compound, space group, case, functional, remark, result, experimental value
(11-20) TaVC2 surface, R-3m, 6.2 Å film, BLYP, doubtful: it includes the strain energy of another functional's geometry, E_surf 2.7 J m⁻², -
Sn5GeSi2, Cm, -, vdW-DF-C09, -, electronic DOS in a window of about ±0.4 eV centered on the Fermi energy 0.070 states/eV per atom; ΔH_mix relative to Ge3Si (R3m) and Sn3Si (R3m) 4.970 meV atom⁻¹, -
LiGaSe2, P-4m2, "cadmium on the lithium site, 1 in 8", MACE-MPA-0 (machine-learned potential), -, energy of substitution 1.2 eV, -
Fe2Co3PdNi2, Pmmm, -, GGA-PBEsol, -, theoretical band gap 0.0 eV, -
In3TeSeS, Cm, "sheet, 1 layer", DFT-LDA, -, IP 6.0 eV, -
L11 NiCu, R-3m, -, r²SCAN, -, Fermi-surface average of v_F 3.707 10⁵ m/s, -
Ga5AlN3P3, P3m1, "carbon on the nitrogen site (next to 4 Ga), 1 in 12", PBE+D3(BJ), doubtful: it includes the strain energy of another functional's geometry, energy of substitution 1.2 eV, -
SnS, Pnma, "(010) surface, 4.0 Å film", GGA-PBE, -, IP 5.2 eV, "SnS (Pnma): ionisation energy 4.71 eV (single crystal, 300 K, XPS)"
(11-20) In2CTe surface, R3m, 8.0 Å film, GGA-PBE, -, E_surf 0.4 J m⁻², -
(010) Zr2Ti2NbN5 surface, Immm, 8.8 Å film, GGA-PBE, -, work function Φ 2.6 eV, -
(10-10) wurtzite CuI surface, -, 7.4 Å film, GGA-PBE, -, IP 4.7 eV, CuI (F-43m): ionisation energy 6 eV (photoemission threshold)
Re7B3, P63mc, -, RPBE, -, electronic DOS in a window of about ±0.4 eV centered on the Fermi energy 0.514 states/eV per atom, -
(010) HfZrTiN3 surface, Imm2, 9.0 Å film, r²SCAN+rVV10, -, E_surf 1.9 J m⁻², -
Mg2GeSiO6, R3, "neutral silicon-on-magnesium antisite (site 2 of 2), 40-atom cell, from the pure elements", GGA-PBEsol, -, formation energy 5.7 eV, -
(100) orthorhombic LiGaS2 surface, -, 16.4 Å film, PBE+D3(BJ), -, electron affinity χ 3.7 eV, -
CaSO4, F-43m, "neutral oxygen monovacancy, 24-atom cell, from the pure elements", GGA-PBE, -, formation energy 3.0 eV, -
(100) BaCaZr2O6 surface, Imm2, 11.7 Å film, AM05, -, electron affinity χ 1.4 eV, -
Ag3Pb3AuSb, Pmm2, "bismuth on the antimony site, 1 in 4", r²SCAN, doubtful: it includes the strain energy of another functional's geometry, energy of substitution 0.1 eV, -
FeCoNi, Imm2, -, r²SCAN, -, magnetic moment per atom 1.7 μ_B/atom, "Fe0.3333Co0.3333Ni0.3333 (alloy, Fm-3m): saturation moment per atom 1.7 μB (5 K, SQUID magnetometry)"
(11-20) RbLaO2 surface, R-3m, 7.5 Å film, AM05, -, E_surf 0.8 J m⁻², -
AsPV2O8, Amm2, -, LDA+U, doubtful: it includes the strain energy of another functional's geometry, ΔH_mix relative to PVO4 (Cmcm) and AsVO4 (Cmcm) 7.437 meV atom⁻¹, -
ScCo3B2, P6/mmm, -, GGA-PBE, -, lattice parameter along the a axis 4.898 Å; unit-cell parameter c 2.954 Å, a = 4.864 Å (298 K)
Ge3Sb2SeS2Te3, Cm, -, r²SCAN, -, volume 29 Å3/atom, -
(11-20) SrZn2N2 surface, P-3m1, 7.1 Å film, r²SCAN+D4, -, theoretical band gap 0.6 eV, bulk SrZn2N2 (P-3m1): band gap 1.6 eV (powder)
TiMoPt2Ni2, Cm, -, MACE-MPA-0 (machine-learned potential), -, volume 14 Å3/atom, -
α-V2O5, Pmmn, "sheet, 1 layer", r²SCAN+D3(BJ), -, theoretical minimum direct band gap 2.763 eV, "bulk V2O5 (Pmmn): smallest direct gap 2.3 eV (powder, diffuse reflectance)"
(100) epsilon-AuSn2 surface, -, 10.4 Å film, GGA-PBE, -, work function Φ 4.2 eV, -
ZrO2, -, "(100) film, about 10 Å thick", HSE06@PBE, -, theoretical band gap 5.5 eV, -
Na2MnCl4, Pbam, "neutral sodium monovacancy, 28-atom cell", AM05, -, M_tot per cell 19 μB; largest atomic spin magnetic moment 4.082 μB, -
Cs2Se, Pnma, "(001) surface, 10.7 Å film", r²SCAN, -, E_surf 0.2 J m⁻², -
(001) Pt2Pd3 surface, Immm, 7.0 Å film, GGA-PBE, -, electronic DOS in a window of about ±0.2 eV centered on the Fermi energy 2.083 states/eV per atom, -
(11-20) MgSnN2 surface, P3m1, 3.4 Å film, GGA-PBEsol, -, electron affinity χ 4.3 eV, -